Calculated properties

crystal; space group; theory; calculated band gap [eV]; measured
BeAu₂HfTe₄; P-42m; HSE06; 1.61; -
PdPt₃As₅P₃; R3; HSE06; 0.39; -
Ba₂GaSbO₆; Fm-3m; HSE06; 2.14; -
ordered K₀.₅Na₀.₅C; Pnma; DD-r2SCANH; 7.49; -
Sr₂WO₅; P2₁/c; HSE06; 4.02; Sr2WO5 (Pna21): band gap = 4.0 eV (powder, UV-vis diffuse reflectance)
Li₂BiNbO₆; R3; r2SCANh; 2.88; -
ScZr2VN4; I4/mmm; r²SCAN; 0.00; -
CdTe₂; Pa-3; G0W0 with spin-orbit coupling; 1.05; CdTe2 (Pa-3): band gap = 1.08 eV (film, indirect gap)
TeO₂; P4₂/mbc; HSE06; 4.78; TeO2 (amorphous): optical gap = 3.79 eV (bulk glass)
SrBi₂O₆; P-31m; an optimally tuned hybrid with spin-orbit coupling; 3.33; optical gap = 2.0 eV (diffuse reflectance)